Calculated properties

Sn<sub>2</sub>F<sub>3</sub>Cl [P2<sub>1</sub>3, no. 198], neutral tin-site vacancy (site 1 of 2), 24-atom supercell | r2SCAN meta-GGA | theoretical width of the largest electronic gap close to E<sub>F</sub>: 3.062 eV | theoretical energy gap between occupied and unoccupied states: 3.062 eV
Pb<sub>5</sub>Sn<sub>3</sub>SSe<sub>7</sub> [Pm, no. 6] | HSE06 hybrid DFT | theoretical width of the largest electronic gap close to E<sub>F</sub>: 0.441 eV | theoretical energy gap between occupied and unoccupied states: 0.441 eV
TeBr<sub>4</sub> [C2/c, no. 15], neutral bromine-site vacancy (2-fold site), 30-atom supercell | HSE06+D3(BJ) (remark: doubtful) | theoretical width of the largest electronic gap close to E<sub>F</sub>: 1.340 eV
CdZn<sub>4</sub>Te<sub>5</sub> [I-4, no. 82], neutral tellurium interstitial, 30-atom supercell | OFR2 | theoretical width of the largest electronic gap close to E<sub>F</sub>: 1.141 eV | theoretical energy gap between occupied and unoccupied states: 1.141 eV
InGa<sub>3</sub>Se<sub>4</sub> [P6<sub>3</sub>mc, no. 186], substitutional sulfur impurity at the selenium site (site 4 of 4), sublattice concentration 1/24 | N12 | theoretical width of the largest electronic gap close to E<sub>F</sub>: 0.710 eV | theoretical energy gap between occupied and unoccupied states: 0.710 eV
β-NaFeO2-type MgSiN<sub>2</sub>, substitutional ruthenium impurity at the silicon site, sublattice concentration 1/8 | GW (G0W0 from r2SCAN) | theoretical width of the largest electronic gap close to E<sub>F</sub>: 2.337 eV | theoretical energy gap between occupied and unoccupied states: 2.337 eV [experiment: undoped MgSiN2 (wurtzite-type superstructure, orthorhombic, Pna21): band gap 5.6 eV (powder, X-ray absorption and emission spectroscopy)]
In<sub>2</sub>Ga<sub>2</sub>AlN<sub>5</sub> [Cm, no. 8], substitutional germanium impurity at the aluminum site, doped with 14.3% germanium | HSE06 hybrid DFT | theoretical width of the largest electronic gap close to E<sub>F</sub>: 1.735 eV | theoretical energy gap between occupied and unoccupied states: 0.000 eV
Sr<sub>4</sub>IrO<sub>6</sub> [R-3c, no. 167], substitutional silver impurity at the iridium site, sublattice concentration 1/4 | r2SCAN meta-GGA | theoretical width of the largest electronic gap close to E<sub>F</sub>: 2.508 eV | theoretical energy gap between occupied and unoccupied states: 0.000 eV